Computed values

Q: What does r2SCAN give for rhombohedral CaPd$_{4}$InSn$_{2}$ in No. 166?
A: The 5s orbital population per Sn atom (occupied states) is 1.4, the occupied Sn 5s band center relative to the Fermi level is -7.80 eV, the 5p orbital population per Sn atom (occupied states) is 2.9 and the occupied Sn 5p band center relative to the Fermi level is -3.34 eV.

Q: What does r2SCAN give for tetragonal BaCu$_{2}$Ge$_{2}$ in No. 129?
A: The 5p orbital population per Ba atom (occupied states) is 6.0, the occupied Ba 5p band center relative to the Fermi level is -13.07 eV, the 3d orbital population per Cu atom (occupied states) is 9.7, the occupied Cu 3d band center relative to the Fermi level is -3.13 eV, the 4s orbital population per Ge atom (occupied states) is 1.7 and the occupied Ge 4s band center relative to the Fermi level is -8.21 eV.

Q: What does r²SCAN shifted to the HSE06 gap give for tetragonal NaAcMo$_{2}$O$_{8}$ in No. 82?
A: The optical absorption edge at 1 μm⁻¹ (direct transitions only) is 5.26 eV, the calculated absorption onset relative to the band gap is 0.09 eV, the optical absorption edge at 10 μm⁻¹ (direct transitions only) is 5.52 eV, the direct-transition absorption coefficient α(589 nm) is 0.00 per μm and the maximum theoretical PV efficiency for a 0.5-micrometer-thick absorber (direct absorption only) is 0.0 %.

Task: estimate the r2SCAN result for monoclinic Ca$_{2}$MgAu$_{2}$Al$_{3}$ in No. 8.
Answer: formation energy -0.60 eV/atom

Task: estimate the r²SCAN+rVV10 result for rhombohedral Ag$_{3}$Sc$_{3}$ZrTe$_{8}$ in No. 166.
Answer: hole eff. mass (ab plane) 0.17 m_e and effective hole mass along the crystallographic c axis 1.0 m_e

Q: What does r2SCAN give for monoclinic LiTlTc$_{2}$O$_{8}$ in No. 12?
A: The formation energy is -1.62 eV/atom.

Q: What does r2SCAN give for tetragonal Ba$_{2}$AuZn$_{3}$Sn$_{4}$ in No. 115?
A: The shortest Zn–Sn distance is 2.68 Å, the shortest Au–Sn distance is 2.79 Å and the shortest Ba–Au distance is 3.62 Å.

Task: estimate the r2SCAN result for tetragonal Ta$_{2}$Nb in No. 139.
Answer: shortest Ta–Nb distance 2.85 Å

Q: What does r2SCAN give for Mn6Co5Rh in Immm?
A: The average QTAIM charge of Mn is 0.53 e, the average QTAIM charge of Co is -0.44 e and the average QTAIM charge of Rh is -0.99 e.

Task: estimate the r2SCAN result for tetragonal Sr$_{2}$Pt$_{4}$Ge$_{3}$P in No. 115.
Answer: average QTAIM charge of Sr 1.43 e, average QTAIM charge of Pt -0.91 e, average QTAIM charge of Ge 0.33 e and average QTAIM charge of P -0.22 e

Q: What does r2SCAN give for monoclinic ZrNb$_{4}$ in No. 12?
A: The C11 is 183 GPa, the C12 is 138 GPa, the C13 is 131 GPa, the C22 is 183 GPa, the C23 is 130 GPa and the C33 is 173 GPa.

Q: What does HSE06 give for AgAlP2S6 in Fdd2?
A: The calculated E$_{g}$^dir is 3.16 eV and the calculated fundamental gap including spin–orbit effects is 3.15 eV.

Q: What does r²SCAN+rVV10 give for triclinic ZnInGaSe$_{3}$S in No. 1?
A: The Ga 4s-band center vs. VBM (occupied states) is -7.16 eV, the 4p orbital population per Ga atom (occupied states) is 1.7, the 4p orbital population per Se atom (occupied states) is 4.6, the Se 4p-band center vs. VBM (occupied states) is -2.15 eV, the 3p orbital population per S atom (occupied states) is 4.8 and the S 3p-band center vs. VBM (occupied states) is -2.53 eV.

Task: estimate the r²SCAN+U result for cubic K$_{4}$BaNp$_{3}$O$_{12}$ in No. 229.
Answer: energy above hull (E$_{hull}$) 41 meV/atom and mass per unit volume 5.91 g/cc

Q: What does r2SCAN give for monoclinic RbC$_{4}$O$_{2}$N$_{2}$H$_{3}$S in No. 12?
A: The shortest N–H distance is 1.04 Å, the shortest C–H distance is 1.08 Å, the shortest C–O distance is 1.26 Å, the shortest C–N distance is 1.35 Å, the shortest C–S distance is 1.69 Å and the shortest Rb–O distance is 2.96 Å.

Q: What does r2SCAN give for trigonal Cs$_{3}$TlCr$_{2}$Br$_{9}$ in No. 164?
A: The Curie-Weiss temperature θ$_{CW}$ is 275 K.

Q: What does r2SCAN give for tetragonal YMg$_{2}$Al in No. 123?
A: The volume-normalized absorption cross section of a small nanosphere in water (400–700 nm) is 20 μm²/μm³ and the volume-normalized absorption cross section of a small nanosphere in water (700–1350 nm) is 6.2 μm²/μm³.

Task: estimate the r2SCAN result for monoclinic Ba$_{2}$Cu$_{2}$NpS$_{5}$ in No. 12.
Answer: formation energy -1.73 eV/atom

Task: estimate the r2SCAN result for MgRuSn in Imma.
Answer: Fermi-level DOS including spin-orbit effects 0.41 per eV per atom

Measurements on CsMnBr3 (P63/mmc) find an ordered moment of 3.3 μB (for Mn, neutron diffraction).
Q: What does HSE06 give for rhombohedral CsMnBr$_{3}$ in No. 166?
A: The largest sphere-integrated Mn moment magnitude is 4.54 Bohr magnetons.

Q: What does r2SCAN give for rhombohedral Sc$_{4}$PtCu$_{2}$Ag in No. 166?
A: The reflectance at 450 nm is 27 %, the reflectance at 550 nm is 39 %, the reflectance at 633 nm is 54 % and the reflectance at 650 nm is 56 %.

Task: estimate the r²SCAN+rVV10 result for Sc2IBr3 in C2/m.
Answer: shortest Sc–Br distance 2.70 Å and shortest Sc–I distance 2.93 Å

Task: estimate the r2SCAN result for monoclinic Nb$_{8}$Sn$_{2}$Ge in No. 12.
Answer: mean Bader atomic volume of niobium 17.3 Å3, mean Bader atomic volume of tin 22.0 Å3 and mean Bader atomic volume of germanium 19.5 Å3

Q: What does HSE06 give for Ba2ScF8 in C2/m?
A: The calculated E$_{g}$^dir is 2.08 eV.